At the DFT-r2SCAN level, BaSrMgMoO6 [F-43m] shows a unit-cell parameter a of 8.002 angstrom, a crystallographic density D_x of 5.719 g/cm³ and an avg. NN distance r_NN of 2.118 angstrom.
At the DFT-r2SCAN level, 2H delafossite silver aluminate shows a unit-cell parameter a of 2.879 angstrom, a lattice constant c of 12.25 angstrom, a crystallographic density D_x of 6.298 g/cm³, an avg. NN distance r_NN of 1.965 angstrom, a minimum first-shell distance around Ag of 2.110 angstrom and a maximum distance from Ag to its first-shell neighbors of 2.110 angstrom. Experimentally, it has a = 2.896, c = 12.219 Å (2H, single crystal, X-ray diffraction).
According to DFT-r2SCAN, Rh4Ni [I4/m] (at 10 GPa) has a unit-cell parameter a of 5.860 angstrom, a lattice constant c of 3.698 angstrom, a crystallographic density D_x of 12.30 g/cm³, an avg. NN distance r_NN of 2.601 angstrom, a minimum first-shell distance around Ni of 2.611 angstrom and a maximum distance from Ni to its first-shell neighbors of 2.617 angstrom.
According to HSE06+D3, CaMgVI6 [P312] (-1% biaxial strain in the (0001) plane) has a unit-cell parameter a of 7.281 angstrom, a lattice constant c of 7.147 angstrom, a crystallographic density D_x of 4.436 g/cm³, an avg. NN distance r_NN of 2.901 angstrom, a minimum first-shell distance around Mg of 2.919 angstrom and a maximum distance from Mg to its first-shell neighbors of 2.919 angstrom.
At the DFT-r2SCAN level, Nb5Sn [#10] shows a unit-cell parameter a of 4.621 angstrom, a unit-cell edge length b of 3.481 angstrom, a lattice constant c of 7.280 angstrom, a crystallographic density D_x of 8.720 g/cm³, an avg. NN distance r_NN of 2.846 angstrom and an average bond length from Sn to its 14 closest atoms of 3.092 angstrom.
According to DFT-r2SCAN, Ti3Fe [Immm] has a unit-cell parameter a of 3.015 angstrom, a unit-cell edge length b of 4.415 angstrom, a lattice constant c of 8.912 angstrom, a crystallographic density D_x of 5.583 g/cm³ and an avg. NN distance r_NN of 2.523 angstrom.
At the DFT-r2SCAN level, BaZnCu2 [#12] shows a unit-cell parameter a of 7.473 angstrom, a unit-cell edge length b of 4.313 angstrom, a lattice constant c of 6.063 angstrom, a crystallographic density D_x of 6.146 g/cm³, an avg. NN distance r_NN of 2.653 angstrom and an average bond length from Zn to its 6 closest atoms of 2.510 angstrom.
At the DFT-r2SCAN level, hexagonal ZrO [P-62m] (+0.8% uniaxial strain along [1-100]) shows a unit-cell parameter a of 5.314 angstrom, a lattice constant c of 3.186 angstrom, a crystallographic density D_x of 6.889 g/cm³, an avg. NN distance r_NN of 2.185 angstrom, a minimum first-shell distance around O of 2.144 angstrom and a maximum distance from O to its first-shell neighbors of 2.268 angstrom.
According to DFT-r2SCAN, SrPtCuZn [#160] has a unit-cell parameter a of 4.341 angstrom, a lattice constant c of 15.77 angstrom, a crystallographic density D_x of 7.969 g/cm³ and an avg. NN distance r_NN of 2.640 angstrom.
At the DFT-r2SCAN level, Ag2CuIn [#123] shows a unit-cell parameter a of 3.989 angstrom, a lattice constant c of 4.250 angstrom, a crystallographic density D_x of 9.677 g/cm³ and an avg. NN distance r_NN of 2.821 angstrom.
At the DFT-r2SCAN level, PbZn3TeSSe2 [Cm] shows a unit-cell parameter a of 8.116 angstrom, a unit-cell edge length b of 8.521 angstrom, a lattice constant c of 6.028 angstrom, a crystallographic density D_x of 5.793 g/cm³, an avg. NN distance r_NN of 2.499 angstrom and a lattice angle β of the conventional cell of 97.52 deg.
According to DFT-r2SCAN, CsRbMg2P2 [#99] has a unit-cell parameter a of 4.501 angstrom, a lattice constant c of 8.312 angstrom, a crystallographic density D_x of 3.244 g/cm³ and an avg. NN distance r_NN of 2.939 angstrom.
According to DFT-PBEsol, Au2SnBi2 [P21/m] has a unit-cell parameter a of 5.727 angstrom, a unit-cell edge length b of 4.317 angstrom, a lattice constant c of 10.52 angstrom, a crystallographic density D_x of 11.89 g/cm³, an avg. NN distance r_NN of 2.799 angstrom and a lattice angle β of the conventional cell of 91.23 deg.
According to DFT-PBEsol, Li4NCl [#166] ((0001) biaxial strain, ε = -1%) has a unit-cell parameter a of 3.576 angstrom, a lattice constant c of 19.71 angstrom, a crystallographic density D_x of 1.763 g/cm³, an avg. NN distance r_NN of 2.059 angstrom, a minimum first-shell distance around N of 1.905 angstrom and a maximum distance from N to its first-shell neighbors of 2.079 angstrom. Experiment gives unstrained Li4NCl (R-3m) a = 3.662, c = 19.772 Å (powder).
According to DFT-r2SCAN, Ru2As3P [#6] has a unit-cell parameter a of 5.358 angstrom, a unit-cell edge length b of 2.974 angstrom, a lattice constant c of 6.131 angstrom, a crystallographic density D_x of 7.784 g/cm³, an avg. NN distance r_NN of 2.396 angstrom and an average bond length from P to its 4 closest atoms of 2.379 angstrom.
According to DFT-r2SCAN, Cd3ZnSe3Te [Pm] has a unit-cell parameter a of 7.078 angstrom, a unit-cell edge length b of 4.337 angstrom, a lattice constant c of 7.493 angstrom, a crystallographic density D_x of 5.539 g/cm³, an avg. NN distance r_NN of 2.580 angstrom and a lattice angle β of the conventional cell of 90.32 deg.